Q: What does HSE12s give for W$_2$Co$_3$PtNi$_2$ (Pmm2, no. 25) (on the lattice of Fe2Co3PtNi2)?
A: The computed E$_{gap}$ is 0.0 eV.

Q: What does r²SCAN+rVV10 give for Ir$_2$CoAl$_4$ (P4/mmm, no. 123) (on the lattice of Cu2CoAl4)?
A: The net spin moment is 0.1 μ_B/atom.

Task: estimate the mBJ result for LiCrS$_2$ (C2/m, no. 12) (at 1.5 GPa).
Answer: largest atomic spin magnetic moment 2.693 μB
Measurements on LiCrS2 (P-3m1) at ambient pressure find an ordered moment of 2.26 μB (for Cr, by neutron scattering).

Q: What does MS-B86bl give for trimanganese silicide (Pm$\bar{3}$n, no. 223) (spins ferromagnetic)?
A: The net spin moment is 0.5 μ_B/atom.

Task: estimate the vdW-DF2 result for Hf$_4$VSSe$_9$ (P3m1, no. 156).
Answer: density of states within about 0.4 eV of the Fermi energy 0.258 states/eV per atom, spin polarization around the Fermi energy 64.69 % and largest atomic spin magnetic moment 1.556 μB

Task: estimate the LDA result for lead(II) zirconate (R$\bar{3}$c, no. 167).
Answer: conduction-band effective mass 0.39 m_e

Task: estimate the HSE06 result for Al$_{13}$P$_2$ (R$\bar{3}$m, no. 166).
Answer: density of states within about 0.4 eV of the Fermi energy 0.315 states/eV per atom

Task: estimate the PET-OMat-S (machine-learned potential) result for Mn2CoZnC (P4/mmm).
Answer: mean atomic volume 11 Å³ per atom

Q: What does HSE06 give for Cs2TiI3Cl3 (Fmm2, #42)?
A: The mean atomic volume is 40 Å³ per atom.

Task: estimate the rev-vdW-DF2 result for BiNS$_2$F$_6$ (Cmmm, no. 65).
Answer: conduction-band effective mass 1.75 m_e

Q: What does r2SCAN give for VPt$_3$Zn$_2$ (P4/mmm, no. 123) (+1.6% biaxial strain in the (001) plane, other dimensions held)?
A: The mean distance to the closest neighbouring atom is 2.691 Å, the shortest Pt–neighbor distance in the first coordination shell is 2.689 Å and the first-shell Pt bond distance (max.) is 2.830 Å.

Q: What does LDA give for Sc$_2$MnCdC (P4/mmm, no. 123)?
A: The net spin moment is 0.0 μ_B/atom.

Q: What does BLYP give for LaZnAl (P6$_3$mc, no. 186) (on the lattice of LaZnIn)?
A: The density of states within about 0.2 eV of the Fermi energy is 0.211 states/eV per atom.

Task: estimate the r²SCAN+D3(BJ) result for GeTeS4 (P2/m).
Answer: Hill-averaged shear modulus G$_H$ 19.30 GPa, E$_{Hill}$ 48.83 GPa and ν$_H$ 0.265

Task: estimate the MACE-MPA-0 (machine-learned potential) result for ZnIn2GeO6 (P-6m2).
Answer: mean atomic volume 12 Å³ per atom

Q: What does r2SCAN give for Mn$_2$PdNi$_6$ (C2/m, no. 12)?
A: The mean distance between the palladium site and the 12 closest atoms is 2.596 Å.

Q: What does r2SCAN give for MgPb$_4$S$_2$Se$_3$ (R3m, no. 160)?
A: The mean atomic volume is 34 Å³ per atom.

Task: estimate the rVV10 result for C$_3$H$_5$AuClN (P2$_1$/m, no. 11) (at 4 GPa) (remark: doubtful: the cell isn't fully relaxed).
Answer: harmonic average of the effective mass of holes over crystal directions 2.414 m_e

Q: What does PBEsol give for TiNi6Ga (P4/mmm)?
A: The density of states within about 0.2 eV of the Fermi energy is 0.783 states/eV per atom.

Task: estimate the PBEsol result for VRhCoPt (Pmmm, no. 47).
Answer: minimum optical phonon frequency ω$_{min}$ at the Γ point (imaginary modes negative) 97.86 1/cm

Q: What does OFR2 give for Cu$_4$ZrS$_4$ (I$\bar{4}$2m, no. 121)?
A: The heat of formation is -0.7 eV atom⁻¹.

Task: estimate the rVV10 result for HfTi2SnS8 (P3m1) (at 2 GPa) (remark: doubtful: the gap is so narrow that the bands may be inverted).
Answer: conduction-band effective mass 1.03 m_e

Task: estimate the vdW-DF2 result for Ca$_2$LuRuO$_6$ (P4/mmm, no. 123).
Answer: net spin moment 0.3 μ_B/atom

Task: estimate the r²SCAN+D3(BJ) result for In$_3$Al$_3$P$_5$Sb (P3m1, no. 156).
Answer: density of states within about 0.4 eV of the Fermi energy 0.067 states/eV per atom